With DFT-PBEsol, we obtain for a neutral Sn-on-Mg antisite (site 1 of 7) in Mg14SnSb [Amm2] (32-atom cell, from the pure elements) (remark: doubtful) a formation energy E_f of -0.31 eV.

Calculations on Ag4SrAsSb [R3m] with MS2 yield a density of states within about 0.4 eV of the Fermi energy of 0.151 states/eV per atom.

With TPSS, we obtain for the (0001) facet of beta-trisilicon tetranitride (7.3 Å thick layer) (remark: doubtful: it includes the strain energy of another functional's geometry) a surface formation energy of 2.81 J/m^2. Measurements on Si3N4 (phase not stated) find a mean surface energy of 1.8 J/m² (clean powder surface).

With HSE06@PBE, we obtain for the (110) facet of anatase-type tin(IV) oxide (7.1 Å thick layer) a VBM depth below vacuum of 8.13 eV. Experimentally, SnO2 (rutile, P42/mnm) has an ionisation energy of 8.5 eV.

With WC, we obtain for ordered Hf0.25Ti0.75SO [Cmmm] a mean atomic volume of 14.6 Å³/atom.

With PBE+D3(BJ), we obtain for a sheet of SnSeS [P1] (2-layer stack) a calculated direct band gap of 1.059 eV.

Calculations on the (111) facet of Ti-Ag compound Ti3Ag [Pm-3m] (9.3 Å thick layer) with DFT-r2SCAN yield a surface formation energy of 1.85 J/m^2.

With PET-OMAD-S (machine-learned potential), we obtain for a neutral Mo-on-Al antisite in Mo-Al compound MoAl12 [Im-3] (Mo-rich limit, 26-atom supercell) a formation energy E_f of 0.26 eV.